Relaxed structures from a DFT study of interstitial Cr in SrBi2Ta2O9 (Cmc21)

They can include metastable forms and reference structures, such as a clean host or a free molecule. Learned potentials proposed many of the starting structures, and made any amorphous part.

A periodic cell (Bi36CrO162Sr18Ta36, charge +1, atomic moments summing to 2.6 μB), relaxed in r2SCAN with forces of up to 0.10 eV/Å left:
253
Lattice="12.5713 8.3291 0 12.5713 -8.3291 0 0 0 -16.6749" pbc="T T T"
Bi 7.556 -1.233 -16.321
Bi 17.598 -1.244 -16.306
Bi 5.047 1.542 -16.305
Bi 20.111 1.559 -16.329
Bi 7.557 4.317 -16.313
Bi 17.597 4.332 -16.336
O 10.432 -2.712 -15.522
O 14.699 -2.696 -15.525
O 2.125 0.072 -15.524
O 23.021 0.053 -15.497
O 10.452 2.842 -15.512
O 14.672 2.85 -15.516
O 10.853 -5.516 -15.405
O 14.29 -5.508 -15.391
O 10.878 0.04 -15.401
O 14.24 0.043 -15.39
O 10.87 5.595 -15.407
O 14.263 5.603 -15.397
O 6.297 -2.697 -15.137
O 18.865 -2.697 -15.115
O 6.284 0.073 -15.113
O 18.869 0.078 -15.121
O 6.319 2.851 -15.114
O 18.842 2.858 -15.134
O 12.578 -7.186 -14.086
O 12.566 -1.656 -14.084
O 8.621 -1.016 -14.114
O 16.518 -1.004 -14.103
O 3.966 1.76 -14.107
O 21.187 1.76 -14.101
O 12.566 3.918 -14.079
O 16.52 4.545 -14.122
O 8.628 4.559 -14.109
Ta 10.466 -6.933 -14.012
Sr 12.565 -4.177 -13.998
Ta 10.471 -1.384 -14.013
Ta 14.665 -1.382 -14.015
Ta 2.116 1.389 -14.012
Sr 12.565 1.397 -13.985
Ta 10.477 4.173 -14.004
Ta 14.676 4.175 -14.011
Sr 12.569 6.951 -13.988
Bi 7.55 -4.34 -13.562
Bi 5.04 -1.567 -13.553
Bi 17.603 1.187 -13.581
Bi 17.625 -4.36 -13.535
Bi 20.146 -1.582 -13.545
Bi 7.555 1.194 -13.528
O 10.453 -2.865 -12.74
O 14.679 -2.865 -12.748
O 2.127 -0.092 -12.744
O 23.035 -0.076 -12.727
O 10.444 2.692 -12.737
O 14.696 2.691 -12.742
O 10.871 -5.612 -12.624
O 14.282 -5.618 -12.625
O 10.873 -0.062 -12.623
O 14.261 -0.064 -12.623
O 10.877 5.5 -12.62
O 14.268 5.494 -12.624
O 6.306 -2.88 -12.362
O 18.861 2.657 -12.374
O 18.869 -2.87 -12.34
O 6.274 -0.103 -12.333
O 18.9 -0.072 -12.346
O 6.322 2.679 -12.331
O 8.612 -4.562 -11.361
O 16.539 -4.535 -11.338
O 12.564 -3.955 -11.297
O 3.959 -1.808 -11.341
O 21.201 -1.77 -11.336
O 8.629 0.976 -11.327
O 16.521 0.972 -11.314
O 12.567 1.635 -11.311
O 12.582 7.189 -11.295
Sr 12.577 -6.948 -11.218
Ta 10.459 -4.187 -11.239
Ta 14.685 -4.189 -11.249
Sr 12.57 -1.418 -11.22
Ta 10.475 1.369 -11.232
Ta 14.673 1.362 -11.241
Sr 12.576 4.152 -11.212
Ta 10.478 6.931 -11.225
Ta 14.68 6.921 -11.235
Bi 20.083 1.54 -10.873
Bi 17.595 -1.277 -10.817
Bi 7.549 -1.224 -10.763
Bi 5.052 1.564 -10.754
Bi 17.577 4.369 -10.779
Bi 7.569 4.359 -10.733
O 10.469 -2.707 -9.961
O 14.663 -2.715 -9.973
O 2.166 0.064 -9.96
O 14.698 2.832 -9.96
O 10.439 2.851 -9.957
O 14.304 -5.51 -9.855
O 23.02 0.077 -9.948
O 14.273 5.594 -9.853
O 10.832 -5.521 -9.842
O 10.893 0.046 -9.843
O 14.249 0.049 -9.845
O 10.885 5.602 -9.842
O 6.304 -2.714 -9.563
O 18.843 -2.683 -9.552
O 6.281 0.077 -9.556
O 18.85 0.077 -9.62
O 18.818 2.79 -9.604
O 6.325 2.864 -9.551
O 16.519 -1.026 -8.682
O 12.619 -7.183 -8.566
O 8.627 -1.003 -8.558
O 16.528 4.546 -8.608
Sr 12.605 -4.157 -8.479
O 12.595 -1.629 -8.505
Ta 10.471 -1.372 -8.463
Ta 14.67 -1.39 -8.47
Ta 2.123 1.398 -8.462
O 3.978 1.788 -8.546
O 12.582 3.916 -8.535
Ta 10.473 4.176 -8.455
Ta 14.681 4.171 -8.462
O 8.634 4.608 -8.533
Ta 10.506 -6.932 -8.447
Sr 12.585 1.396 -8.427
Sr 12.601 6.943 -8.441
Bi 17.49 1.204 -8.27
O 21.222 1.724 -8.318
Bi 7.436 -4.393 -7.96
Bi 17.614 -4.358 -7.985
Bi 5.041 -1.541 -7.99
Bi 7.565 1.209 -7.979
Bi 20.046 -1.52 -7.93
O 14.736 -2.859 -7.19
O 10.469 -2.848 -7.184
O 2.129 -0.068 -7.178
O 23.179 -0.112 -7.188
O 10.458 2.693 -7.181
O 14.692 2.702 -7.176
O 10.998 -5.585 -7.091
O 14.292 -5.599 -7.065
O 10.881 -0.058 -7.07
O 14.359 -0.054 -7.059
O 10.913 5.468 -7.053
O 14.328 5.491 -7.066
O 18.551 2.746 -6.883
O 6.292 -2.842 -6.767
O 6.277 -0.076 -6.783
O 18.644 -0.028 -6.826
O 6.334 2.703 -6.771
O 18.821 -2.838 -6.737
O 8.701 -4.619 -5.82
O 16.559 -4.52 -5.755
O 12.597 -3.872 -5.766
O 3.981 -1.708 -5.771
O 21.231 -1.665 -5.796
O 8.624 0.992 -5.786
O 12.632 7.137 -5.765
Sr 12.623 -6.985 -5.671
Ta 14.71 -4.185 -5.679
Ta 10.601 -4.147 -5.696
Ta 2.11 -1.398 -5.67
Sr 12.601 -1.356 -5.657
Ta 10.47 1.365 -5.676
Ta 14.688 1.383 -5.662
O 12.583 1.602 -5.746
Sr 12.611 4.129 -5.659
Ta 10.536 6.884 -5.683
O 16.542 1.103 -5.637
Bi 21.175 1.498 -5.502
Cr 18.618 1.44 -5.407
Bi 7.536 -1.231 -5.206
Bi 5.063 1.544 -5.199
Bi 7.543 4.307 -5.182
Bi 17.473 4.426 -5.211
Bi 17.492 -1.404 -5.131
O 10.457 -2.71 -4.413
O 14.69 -2.703 -4.412
O 2.116 0.082 -4.399
O 10.46 2.824 -4.389
O 14.662 2.865 -4.392
O 10.989 -5.491 -4.295
O 14.288 -5.501 -4.286
O 23.222 -0.053 -4.314
O 10.872 0.038 -4.287
O 14.293 0.049 -4.269
O 10.908 5.538 -4.315
O 14.299 5.6 -4.28
O 6.287 -2.714 -4.011
O 18.823 -2.727 -3.99
O 18.691 0.042 -4.043
O 6.279 0.077 -4.005
O 6.337 2.849 -3.999
O 18.548 2.827 -4.007
O 21.302 1.744 -3.218
O 12.566 -1.641 -2.981
O 16.512 -1.137 -2.957
O 8.618 -1.023 -3.001
O 3.985 1.756 -2.993
O 8.628 4.561 -3.02
O 16.496 4.598 -2.959
O 12.609 -7.179 -2.931
Ta 10.584 -6.939 -2.879
Ta 10.464 -1.385 -2.894
Ta 14.642 -1.392 -2.881
Ta 2.14 1.396 -2.887
Sr 12.57 1.389 -2.873
O 12.572 3.911 -2.941
Ta 10.476 4.168 -2.897
Ta 14.662 4.169 -2.874
Sr 12.577 6.936 -2.881
Sr 12.605 -4.155 -2.841
Bi 7.407 -4.439 -2.572
Bi 17.606 -4.368 -2.393
Bi 5.021 -1.583 -2.403
Bi 20.105 -1.568 -2.405
Bi 7.555 1.181 -2.41
Bi 17.52 1.154 -2.385
O 10.478 -2.861 -1.623
O 14.638 -2.878 -1.619
O 2.143 -0.095 -1.631
O 23.027 -0.038 -1.582
O 10.444 2.696 -1.615
O 14.715 2.678 -1.615
O 10.883 -5.614 -1.506
O 14.3 -5.622 -1.496
O 10.874 -0.062 -1.509
O 14.274 -0.065 -1.496
O 10.872 5.509 -1.519
O 14.244 5.489 -1.489
O 6.295 -2.926 -1.258
O 18.861 -2.897 -1.218
O 6.281 -0.116 -1.206
O 18.856 -0.128 -1.218
O 18.818 2.61 -1.249
O 6.317 2.661 -1.21
O 21.196 -1.772 -0.259
O 8.613 -4.588 -0.239
O 16.531 -4.544 -0.218
O 12.573 -3.952 -0.163
O 3.948 -1.8 -0.222
O 8.626 0.98 -0.214
O 12.568 1.626 -0.194
O 12.57 7.191 -0.19
Sr 12.587 -6.945 -0.068
Ta 10.436 -4.186 -0.121
Ta 14.676 -4.186 -0.105
Sr 12.561 -1.422 -0.088
O 16.506 0.962 -0.146
Ta 10.472 1.367 -0.112
Ta 14.662 1.366 -0.097
Sr 12.561 4.148 -0.088
Ta 10.477 6.924 -0.114
Ta 14.669 6.918 -0.117

A periodic cell (Bi36CrO162Sr18Ta36, charge +3, atomic moments summing to 2.7 μB), relaxed in r2SCAN:
253
Lattice="12.5713 8.3291 0 12.5713 -8.3291 0 0 0 -16.6749" pbc="T T T"
Bi 17.604 -1.278 -16.296
Bi 7.557 -1.228 -16.302
Bi 5.048 1.529 -16.31
Bi 20.102 1.528 -16.31
Bi 7.556 4.28 -16.294
Bi 17.586 4.337 -16.302
O 23.025 0.083 -15.555
O 10.411 -2.691 -15.535
O 14.695 -2.711 -15.528
O 2.119 0.069 -15.518
O 14.702 2.841 -15.52
O 10.463 2.853 -15.527
O 10.833 -5.496 -15.403
O 14.286 -5.509 -15.401
O 10.881 0.048 -15.397
O 14.275 0.041 -15.399
O 10.869 5.604 -15.391
O 14.275 5.598 -15.402
O 6.303 -2.696 -15.112
O 18.865 -2.712 -15.112
O 6.275 0.07 -15.103
O 18.862 0.076 -15.138
O 6.311 2.843 -15.109
O 18.844 2.858 -15.144
O 12.57 -7.183 -14.091
O 12.57 -1.651 -14.096
O 8.622 -1.004 -14.099
O 16.528 -1.031 -14.114
O 21.177 1.737 -14.126
O 3.965 1.763 -14.101
O 12.577 3.911 -14.087
O 8.631 4.54 -14.102
O 16.53 4.538 -14.125
Sr 12.569 -4.177 -13.985
Ta 10.472 -1.374 -14.006
Ta 14.671 -1.39 -14.016
Ta 2.119 1.391 -14.009
Sr 12.578 1.389 -13.984
Ta 23.031 1.39 -14.018
Ta 10.482 4.159 -14.001
Ta 14.681 4.168 -14.008
Sr 12.584 6.945 -13.979
Bi 7.543 -4.339 -13.552
Bi 5.042 -1.559 -13.552
Bi 17.6 1.184 -13.569
Bi 17.613 -4.37 -13.531
Bi 20.154 -1.597 -13.548
Bi 7.557 1.194 -13.522
O 10.453 -2.866 -12.754
O 23.025 -0.102 -12.765
O 14.681 -2.865 -12.743
O 2.131 -0.086 -12.739
O 10.447 2.68 -12.743
O 14.695 2.689 -12.737
O 10.849 -5.623 -12.627
O 14.279 -5.617 -12.626
O 10.88 -0.064 -12.617
O 14.274 -0.064 -12.625
O 10.887 5.484 -12.619
O 14.282 5.492 -12.624
O 6.305 -2.876 -12.351
O 18.887 -0.102 -12.371
O 18.855 2.653 -12.387
O 18.875 -2.884 -12.336
O 6.272 -0.101 -12.326
O 6.316 2.675 -12.323
O 8.61 -4.565 -11.348
O 16.534 -4.54 -11.328
O 12.559 -3.954 -11.313
O 3.959 -1.806 -11.317
O 21.2 -1.784 -11.349
O 8.629 0.966 -11.329
O 16.522 0.977 -11.29
O 12.562 1.634 -11.304
O 12.583 7.188 -11.31
Sr 12.568 -6.948 -11.219
Ta 10.46 -4.181 -11.244
Ta 14.678 -4.195 -11.245
Sr 12.573 -1.421 -11.219
Ta 10.476 1.366 -11.233
Ta 14.673 1.361 -11.235
Sr 12.581 4.149 -11.214
Ta 10.479 6.922 -11.24
Ta 14.678 6.922 -11.234
Bi 17.606 -1.319 -10.855
Bi 20.109 1.531 -10.885
Bi 7.556 -1.232 -10.77
Bi 5.046 1.55 -10.764
Bi 17.566 4.38 -10.793
Bi 7.574 4.341 -10.746
O 10.458 -2.693 -9.973
O 14.635 -2.728 -9.962
O 2.149 0.062 -9.952
O 23.033 0.081 -9.981
O 10.415 2.857 -9.962
O 14.288 -5.516 -9.855
O 14.683 2.834 -9.95
O 14.253 5.6 -9.854
O 10.851 -5.5 -9.845
O 14.239 0.043 -9.846
O 10.89 0.051 -9.837
O 10.88 5.607 -9.845
O 18.857 0.05 -9.663
O 6.314 -2.731 -9.559
O 18.84 -2.711 -9.561
O 6.276 0.061 -9.554
O 6.328 2.841 -9.55
O 18.816 2.784 -9.639
O 16.509 -1.052 -8.696
O 8.625 -0.988 -8.564
O 16.511 4.568 -8.604
O 12.595 -7.175 -8.542
Ta 10.464 -6.927 -8.476
Sr 12.589 -4.17 -8.473
O 12.572 -1.637 -8.489
Ta 10.466 -1.369 -8.469
Ta 14.664 -1.395 -8.475
Ta 2.109 1.397 -8.466
O 3.966 1.785 -8.539
O 21.186 1.754 -8.478
O 12.56 3.926 -8.533
Ta 10.473 4.171 -8.471
Ta 14.671 4.186 -8.462
O 8.632 4.633 -8.52
Sr 12.58 6.961 -8.451
Bi 17.475 1.179 -8.393
Sr 12.581 1.401 -8.442
Bi 7.438 -4.445 -8.011
Bi 17.613 -4.376 -8.011
Bi 5.065 -1.544 -8.013
Bi 7.556 1.204 -8.001
Bi 20.054 -1.542 -7.947
O 10.419 -2.871 -7.203
O 14.705 -2.853 -7.172
O 2.104 -0.061 -7.167
O 23.051 -0.084 -7.203
O 10.459 2.699 -7.186
O 14.678 2.725 -7.173
O 10.902 -5.634 -7.062
O 14.292 -5.588 -7.067
O 10.866 -0.054 -7.06
O 14.35 -0.048 -7.072
O 10.899 5.495 -7.054
O 14.273 5.516 -7.069
O 18.531 2.704 -6.955
O 18.606 0 -6.861
O 6.315 -2.844 -6.771
O 6.279 -0.069 -6.774
O 6.333 2.703 -6.776
O 18.811 -2.84 -6.739
O 8.688 -4.709 -5.767
O 3.966 -1.738 -5.773
O 21.191 -1.721 -5.818
O 8.611 1.022 -5.76
O 12.604 1.613 -5.751
Sr 12.614 -6.961 -5.69
O 16.565 -4.509 -5.745
Ta 14.728 -4.194 -5.683
Ta 10.575 -4.131 -5.7
O 12.559 -3.916 -5.749
Ta 2.103 -1.395 -5.677
Sr 12.601 -1.37 -5.666
O 16.529 1.11 -5.688
Ta 10.446 1.372 -5.682
Ta 14.629 1.391 -5.679
Ta 10.487 6.883 -5.713
O 12.573 7.189 -5.701
Sr 12.588 4.151 -5.649
Cr 18.346 1.441 -5.491
Bi 17.524 -1.474 -5.165
Bi 7.556 -1.223 -5.187
Bi 5.097 1.525 -5.222
Bi 21.092 1.53 -5.158
Bi 7.555 4.292 -5.188
Bi 17.549 4.479 -5.237
O 22.924 0.188 -4.515
O 10.436 -2.684 -4.43
O 14.673 -2.717 -4.407
O 2.136 0.077 -4.393
O 10.475 2.87 -4.423
O 14.662 2.857 -4.392
O 10.879 -5.51 -4.298
O 14.288 -5.514 -4.285
O 14.301 0.044 -4.284
O 10.875 0.068 -4.286
O 18.826 2.748 -4.258
O 10.847 5.649 -4.26
O 14.311 5.597 -4.289
O 18.702 0.078 -4.167
O 6.307 -2.683 -3.99
O 18.836 -2.748 -3.985
O 6.284 0.077 -3.996
O 6.345 2.834 -3.996
O 21.267 1.776 -3.061
O 12.565 -7.242 -3.017
O 12.564 -1.629 -3.001
O 16.523 -1.114 -2.955
O 8.626 -1.016 -3
O 3.998 1.738 -2.954
O 12.567 3.944 -2.972
O 8.628 4.549 -2.994
O 16.542 4.543 -2.968
Sr 12.606 -4.133 -2.873
Ta 10.478 -1.371 -2.897
Ta 14.655 -1.389 -2.892
Ta 2.174 1.396 -2.897
Sr 12.577 1.4 -2.872
Ta 10.49 4.161 -2.887
Ta 14.703 4.168 -2.889
Sr 12.622 6.886 -2.862
Ta 10.644 -6.945 -2.818
Bi 7.507 -4.368 -2.394
Bi 17.627 -4.37 -2.393
Bi 5.045 -1.566 -2.394
Bi 20.167 -1.634 -2.353
Bi 7.563 1.196 -2.409
Bi 17.54 1.113 -2.348
O 10.488 -2.872 -1.652
O 23.041 -0.131 -1.673
O 14.629 -2.878 -1.626
O 2.109 -0.08 -1.623
O 10.458 2.677 -1.634
O 14.69 2.685 -1.625
O 10.928 -5.632 -1.483
O 14.246 -5.628 -1.518
O 10.876 -0.065 -1.501
O 14.268 -0.066 -1.512
O 10.884 5.473 -1.492
O 14.284 5.491 -1.497
O 18.817 2.633 -1.266
O 6.321 -2.883 -1.207
O 18.87 -2.916 -1.202
O 6.286 -0.104 -1.204
O 18.875 -0.146 -1.226
O 6.324 2.659 -1.198
O 8.633 -4.558 -0.348
O 21.207 -1.777 -0.278
O 16.52 -4.555 -0.241
O 12.554 -3.936 -0.164
O 3.965 -1.77 -0.206
O 8.626 0.995 -0.202
O 16.516 0.962 -0.242
O 12.585 1.619 -0.19
O 12.57 7.176 -0.192
Ta 10.482 -4.155 -0.107
Ta 14.677 -4.19 -0.119
Sr 12.576 -1.406 -0.089
Ta 10.471 1.365 -0.111
Ta 14.659 1.366 -0.11
Sr 12.585 4.14 -0.087
Ta 10.5 6.902 -0.102
Ta 14.687 6.915 -0.113
Sr 12.613 -6.961 -0.028

A periodic cell (Bi36CrO162Sr18Ta36, charge +5, atomic moments summing to 0.9 μB), relaxed in r2SCAN:
253
Lattice="12.5713 8.3291 0 12.5713 -8.3291 0 0 0 -16.6749" pbc="T T T"
Bi 17.608 -1.315 -16.286
Bi 7.552 -1.238 -16.286
Bi 5.037 1.508 -16.308
Bi 20.117 1.507 -16.284
Bi 7.554 4.245 -16.281
Bi 17.565 4.323 -16.264
O 10.434 -2.696 -15.519
O 14.678 -2.719 -15.524
O 2.1 0.064 -15.508
O 23.005 0.064 -15.52
O 10.467 2.841 -15.511
O 14.71 2.841 -15.52
O 10.827 -5.503 -15.406
O 14.274 -5.511 -15.402
O 10.876 0.043 -15.392
O 14.308 0.044 -15.398
O 10.849 5.589 -15.38
O 14.266 5.594 -15.397
O 18.858 0.074 -15.151
O 6.299 -2.708 -15.091
O 18.864 -2.724 -15.11
O 6.258 0.052 -15.091
O 6.298 2.825 -15.1
O 18.836 2.843 -15.132
O 12.556 -7.183 -14.084
O 12.578 -1.632 -14.076
O 16.541 -1.064 -14.131
O 8.616 -1.009 -14.089
O 21.169 1.736 -14.139
O 3.956 1.758 -14.093
O 12.578 3.899 -14.079
O 8.619 4.509 -14.081
O 16.524 4.533 -14.122
Sr 12.57 -4.17 -13.978
Ta 10.469 -1.376 -13.994
Ta 14.681 -1.403 -14.012
Ta 2.107 1.387 -14.007
Sr 12.576 1.372 -13.976
Ta 23.031 1.384 -14.004
Ta 10.473 4.15 -13.993
Ta 14.665 4.163 -14.002
Sr 12.578 6.939 -13.974
Bi 7.543 -4.347 -13.556
Bi 5.024 -1.556 -13.559
Bi 17.614 1.175 -13.561
Bi 17.59 -4.39 -13.538
Bi 20.169 -1.612 -13.546
Bi 7.555 1.181 -13.526
O 10.448 -2.862 -12.736
O 14.692 -2.866 -12.731
O 2.122 -0.087 -12.729
O 23.015 -0.091 -12.736
O 10.445 2.681 -12.722
O 14.696 2.685 -12.728
O 10.836 -5.617 -12.627
O 14.275 -5.619 -12.624
O 10.866 -0.061 -12.612
O 14.31 -0.064 -12.617
O 10.881 5.483 -12.622
O 14.284 5.485 -12.617
O 18.882 -0.14 -12.397
O 18.857 2.651 -12.385
O 6.298 -2.874 -12.349
O 18.885 -2.915 -12.343
O 6.258 -0.103 -12.323
O 6.307 2.67 -12.315
O 8.612 -4.571 -11.309
O 16.529 -4.547 -11.314
O 12.56 -3.955 -11.326
O 3.948 -1.813 -11.299
O 21.195 -1.806 -11.345
O 8.609 0.963 -11.324
O 12.553 1.619 -11.288
O 12.58 7.17 -11.309
Sr 12.565 -6.962 -11.218
Ta 10.469 -4.189 -11.233
Ta 14.669 -4.206 -11.24
Sr 12.572 -1.418 -11.222
O 16.53 1.006 -11.198
Ta 10.454 1.366 -11.228
Ta 14.665 1.358 -11.229
Sr 12.571 4.141 -11.213
Ta 10.473 6.904 -11.231
Ta 14.662 6.916 -11.229
Bi 17.63 -1.372 -10.886
Bi 20.162 1.544 -10.864
Bi 7.54 -1.254 -10.787
Bi 5.026 1.521 -10.784
Bi 7.562 4.273 -10.81
Bi 17.553 4.373 -10.846
O 23.05 0.047 -9.951
O 10.885 -5.519 -9.856
O 10.495 -2.71 -9.945
O 14.605 -2.741 -9.943
O 2.132 0.054 -9.942
O 10.391 2.835 -9.93
O 14.642 2.829 -9.936
O 14.276 -5.526 -9.849
O 10.869 0.034 -9.841
O 14.234 0.04 -9.833
O 10.872 5.579 -9.848
O 14.239 5.587 -9.84
O 18.86 0.036 -9.699
O 18.799 2.788 -9.662
O 6.298 -2.752 -9.573
O 18.854 -2.762 -9.595
O 6.244 0.024 -9.557
O 6.329 2.795 -9.556
O 16.509 -1.064 -8.743
O 8.598 -1.036 -8.567
Bi 17.405 1.178 -8.62
O 21.187 1.765 -8.601
O 16.51 4.525 -8.592
O 12.593 -7.18 -8.502
Ta 10.457 -6.929 -8.473
Sr 12.586 -4.156 -8.471
Ta 10.444 -1.363 -8.471
Ta 14.667 -1.404 -8.476
Ta 2.097 1.385 -8.459
Sr 12.545 1.382 -8.485
O 3.959 1.78 -8.544
O 12.522 3.899 -8.492
Ta 14.673 4.187 -8.458
O 8.62 4.681 -8.486
O 12.583 -1.583 -8.433
Ta 10.492 4.17 -8.441
Sr 12.558 6.957 -8.442
Bi 7.416 -4.43 -8.041
Bi 17.589 -4.445 -8.036
Bi 20.137 -1.719 -8
Bi 5.034 -1.575 -8.043
Bi 7.502 1.16 -8.015
O 14.695 -2.851 -7.159
O 10.445 -2.849 -7.188
O 2.134 -0.074 -7.157
O 23.022 -0.057 -7.16
O 10.386 2.707 -7.151
O 14.687 2.714 -7.164
O 10.854 -5.606 -7.085
O 14.303 -5.589 -7.059
O 10.808 -0.032 -7.055
O 10.888 5.517 -7.062
O 14.262 5.504 -7.064
O 14.45 -0.026 -7.039
O 18.614 2.453 -7
O 18.341 0.014 -6.865
O 6.248 -2.922 -6.815
O 6.241 -0.121 -6.769
O 6.3 2.657 -6.78
O 18.812 -2.878 -6.75
O 8.628 -4.577 -5.792
O 21.18 -1.803 -5.833
O 12.555 1.621 -5.8
Sr 12.579 -6.948 -5.687
O 16.574 -4.471 -5.715
Ta 14.726 -4.203 -5.675
Ta 10.554 -4.123 -5.711
O 12.541 -3.954 -5.724
O 3.938 -1.824 -5.725
Sr 12.582 -1.401 -5.674
O 8.528 1.009 -5.678
Ta 10.344 1.355 -5.668
Ta 14.441 1.426 -5.678
Ta 10.444 6.912 -5.678
Ta 14.629 6.934 -5.665
O 12.577 7.186 -5.711
Cr 18.137 1.315 -5.626
Sr 12.531 4.198 -5.639
O 16.522 1.414 -5.409
Bi 17.499 -1.668 -5.224
Bi 7.54 -1.269 -5.163
Bi 5.083 1.491 -5.21
Bi 7.582 4.244 -5.159
Bi 17.471 4.527 -5.218
Bi 20.965 1.714 -5.096
O 18.93 2.524 -4.503
O 10.462 -2.698 -4.416
O 14.653 -2.71 -4.412
O 2.129 0.075 -4.385
O 18.678 0.056 -4.441
O 22.941 0.083 -4.405
O 10.46 2.84 -4.4
O 14.531 2.88 -4.393
O 10.767 -5.559 -4.344
O 14.297 -5.516 -4.277
O 10.879 0.065 -4.295
O 14.283 0.065 -4.293
O 10.841 5.611 -4.274
O 14.26 5.604 -4.27
O 18.829 -2.795 -3.988
O 6.271 -2.712 -3.993
O 6.26 0.038 -3.977
O 6.343 2.787 -3.976
O 12.542 -7.198 -3.016
O 12.564 -1.619 -2.99
O 16.529 -1.093 -3.007
O 8.617 -1.044 -3.03
O 21.234 1.797 -2.991
O 8.604 4.528 -2.998
O 16.512 4.507 -3.02
Sr 12.591 -4.142 -2.887
Ta 10.479 -1.374 -2.895
Ta 14.665 -1.389 -2.892
Ta 2.158 1.393 -2.887
O 3.989 1.715 -2.918
O 12.531 3.942 -2.932
Ta 10.484 4.156 -2.877
Ta 14.662 4.173 -2.881
Sr 12.579 6.908 -2.857
Ta 10.605 -6.964 -2.818
Sr 12.547 1.395 -2.83
Bi 17.618 -4.393 -2.383
Bi 5.04 -1.552 -2.376
Bi 7.547 1.189 -2.412
Bi 20.202 -1.667 -2.319
Bi 17.532 1.128 -2.286
Bi 7.582 -4.311 -2.246
O 10.469 -2.865 -1.647
O 14.642 -2.872 -1.625
O 2.061 -0.077 -1.609
O 23.034 -0.1 -1.616
O 10.445 2.677 -1.61
O 14.672 2.692 -1.627
O 10.908 -5.614 -1.497
O 14.24 -5.618 -1.511
O 10.85 -0.061 -1.496
O 14.28 -0.067 -1.514
O 10.843 5.484 -1.492
O 14.269 5.496 -1.492
O 18.884 -0.154 -1.25
O 18.813 2.663 -1.258
O 6.321 -2.855 -1.169
O 18.874 -2.933 -1.192
O 6.275 -0.105 -1.195
O 6.323 2.649 -1.185
O 8.624 -4.51 -0.316
O 21.191 -1.779 -0.276
O 16.524 1.003 -0.304
O 16.526 -4.552 -0.222
O 12.541 -3.926 -0.172
O 3.953 -1.759 -0.196
O 8.603 1 -0.168
O 12.594 1.606 -0.186
O 12.543 7.161 -0.174
Ta 10.524 -4.155 -0.098
Ta 14.685 -4.196 -0.121
Sr 12.582 -1.393 -0.084
Ta 10.44 1.357 -0.096
Ta 14.637 1.372 -0.108
Sr 12.565 4.139 -0.082
Ta 10.499 6.901 -0.08
Ta 14.676 6.912 -0.105
Sr 12.602 -6.969 -0.041

A periodic cell (Bi16CrO72Sr8Ta16, charge +2, atomic moments summing to 3.4 μB), relaxed in r2SCAN with forces of up to 0.20 eV/Å left:
113
Lattice="0 0 -11.1166 0 11.1055 -5.5583 12.5713 -2.7764 0" pbc="T T T"
O 10.459 8.402 -15.485
O 1.711 8.399 -15.369
O 6.458 8.265 -15.283
O 8.632 4.538 -14.064
O 3.98 7.235 -14.142
Ta 10.489 4.174 -13.986
O 0.008 6.723 -14.048
Sr 12.559 6.947 -13.992
Ta 2.091 6.966 -14.022
Bi 5.126 9.168 -13.891
Bi 7.645 6.677 -13.53
Bi 5.034 4.058 -13.425
O 2.108 5.473 -12.75
O 10.477 2.704 -12.704
O 10.432 8.254 -12.719
O 1.695 2.734 -12.582
O 10.874 5.511 -12.607
O 1.757 8.273 -12.593
O 6.32 8.167 -12.409
O 6.299 2.659 -12.275
O 6.316 5.451 -12.293
O 3.921 9.628 -11.363
O 8.612 1.02 -11.272
O 3.965 3.843 -11.336
O 0.004 4.388 -11.268
O 8.624 6.516 -11.285
O 0.015 9.971 -11.336
Sr 12.533 -1.388 -11.232
Ta 10.468 1.378 -11.204
Sr 12.562 4.138 -11.194
Ta 2.113 4.204 -11.249
Ta 10.456 6.925 -11.215
Ta 2.013 9.683 -11.162
Bi 7.627 -1.187 -10.839
Bi 5.081 1.476 -10.813
Bi 5.095 7.059 -10.756
Bi 7.565 4.293 -10.683
O 2.112 5.655 -9.957
O 2.102 0.084 -9.928
O 10.471 2.851 -9.929
O 10.498 8.392 -9.935
O 10.868 0.031 -9.825
O 1.753 2.857 -9.821
O 10.906 5.607 -9.835
O 1.71 8.377 -9.811
O 6.29 0.013 -9.621
O 6.284 8.444 -9.604
O 6.282 2.798 -9.495
O 6.27 5.63 -9.547
O 8.631 4.566 -8.55
O 8.577 -1.025 -8.547
O 0.011 1.149 -8.482
Ta 1.981 1.47 -8.497
O 0.012 6.71 -8.491
O 3.966 7.319 -8.527
Ta 10.405 -1.367 -8.429
Sr 12.537 1.43 -8.414
Ta 10.494 4.192 -8.433
Ta 2.119 6.94 -8.409
Sr 12.563 6.97 -8.382
O 3.937 1.633 -8.291
Bi 7.463 1.223 -7.964
Bi 7.616 6.777 -8.005
Bi 5.018 9.523 -7.991
Bi 5.025 3.95 -7.918
O 10.457 2.715 -7.158
O 2.129 5.465 -7.172
O 10.44 8.266 -7.163
O 2.145 -0.015 -7.133
O 10.848 -0.049 -7.055
O 10.876 5.512 -7.053
Cr 4.115 0.148 -6.966
O 1.675 2.758 -7.049
O 1.722 8.28 -7.035
O 6.118 -0.054 -6.844
O 6.308 5.481 -6.786
O 6.328 8.228 -6.845
O 6.337 2.756 -6.692
O 8.595 1.024 -5.763
O 8.629 6.542 -5.809
Ta 10.443 1.381 -5.664
O 12.561 1.634 -5.726
O 3.954 3.855 -5.707
Ta 10.482 6.941 -5.658
O 12.564 7.184 -5.727
O 3.974 9.354 -5.74
Ta 2.132 9.712 -5.658
Sr 12.554 -1.378 -5.627
Ta 2.065 4.157 -5.648
Sr 12.563 4.167 -5.639
Bi 5.131 6.941 -5.378
Bi 7.453 -1.153 -5.222
Bi 7.633 4.329 -5.191
Bi 5.01 1.772 -4.944
O 10.454 2.843 -4.368
O 2.061 5.646 -4.395
O 10.857 0.048 -4.28
O 2.036 0.078 -4.343
O 1.707 2.828 -4.264
O 10.853 5.597 -4.273
O 6.254 0.141 -3.958
O 6.321 5.613 -4.024
O 6.418 2.922 -3.846
O 8.589 -1.026 -3.033
O 12.562 -1.591 -2.901
Ta 10.438 -1.364 -2.892
Ta 2.059 1.411 -2.852
Sr 12.547 1.398 -2.859
O 3.937 1.812 -2.918
Bi 7.57 1.239 -2.417
O 2.117 -0.071 -1.592
O 10.815 -0.043 -1.495
O 6.27 -0.067 -1.214
